compound, symmetry, case, functional, remark, result, measured
In5AlN3P3, P3m1, "neutral In-on-P antisite (site 3 of 3), 36-atom cell", LDA, -, DOS within ~0.4 eV of E_F 0.162 states/eV per atom, -
Sr2InSn intermetallic, "P21/m, No. 11", "(100) surface plane, t_film = 6.2 Å", r²SCAN, -, surface energy σ 0.69 J/m2, -
Nb4AlC2As, P-6m2, "neutral As-on-Nb antisite (site 2 of 2), 32-atom cell", r²SCAN, -, average outward displacement of the defect's nearest neighbors 0.038 Å; max. displacement of host atoms 0.300 Å, -
niobium platinum silicide NbPtSi, "Pnma, No. 62", -, GGA-PBEsol, -, volume per atom 15.0 Å3/atom, volume = 15.00 Å³/atom (diffraction)
Mo2GaC MAX phase, "P63/mmc, No. 194", "Cd substitutional on Ga (CdGa), substitution level 1/8", r²SCAN, -, DOS within ~0.4 eV of E_F 0.544 states/eV per atom, -
SrMg5In6 intermetallic, -, "(010) film, ~7 Å slab cut parallel to {110} of the tetragonal parent structure, with Sn occupying the outermost In sites", HSE, doubtful, DOS within ~0.2 eV of E_F 0.447 states/eV per atom, -
Nb3Ni2 intermetallic, "I4/mmm, No. 139", "neutral Ni vacancy (VNi), 25-atom supercell", r²SCAN, -, average outward displacement of the defect's nearest neighbors 0.003 Å; max. displacement of host atoms 0.099 Å, -
hafnium telluride HfTe4, "P4/mcc, No. 124", "(110) surface plane, t_film = 9.2 Å", r²SCAN+rVV10, -, calculated minimum direct band gap 0.278 eV, -
Zn4SnGe3N8, P1, -, HSE, doubtful: it includes the strain energy of another functional's geometry, "energy of mixing ΔE_mix (reference states: ZnGeN2 and ZnSnN2, both in space group Pna21) 11.43 meV/atom", -
TiPd3Zn2, P4/mmm, "(101) surface, 11.0 Å film", HSE, -, calculated electronic band gap 0.00 eV, -
RhPtPd2Ga2 intermetallic, "Pmc21, No. 26", "(110) surface plane, t_film = 10.8 Å", LDA, doubtful: it includes the strain energy of another functional's geometry, surface energy σ 2.25 J/m2, -
ZrTaRu intermetallic, -, "(110) film, approximately 11 Å thick", LDA, -, DOS within ~0.2 eV of E_F 0.832 states/eV per atom, -
Y4Rh3Au intermetallic, "P4/mmm, No. 123", "neutral Au on the Rh site (AuRh) (site 1 of 2), relative to the pure elements, supercell of 32 atoms", vdW-DF2, doubtful: it includes the strain energy of another functional's geometry, E_f 0.49 eV, -
BaRhCu2 intermetallic, "R3m, No. 160", "neutral Rh vacancy (VRh), 32-atom supercell", GGA-PBEsol, "doubtful: the average over energy may be far from the value at the Fermi level itself, and can even change the other way", DOS within ~0.4 eV of E_F 0.561 states/eV per atom, -
Sb4Te3, "R-3m, No. 166", "vanadium substitutional on Sb (6-fold site), substitution level 1/16", SCAN+rVV10, doubtful: it includes the strain energy of another functional's geometry, substitution energy -0.96 eV, -
ordered Sn0.0625Ge0.0625Si0.875, "P1, No. 1", "neutral Si vacancy (VSi) (site 11 of 14), relative to the pure elements, supercell of 48 atoms", BEEF-vdW, doubtful: it includes the strain energy of another functional's geometry, E_f 3.36 eV, -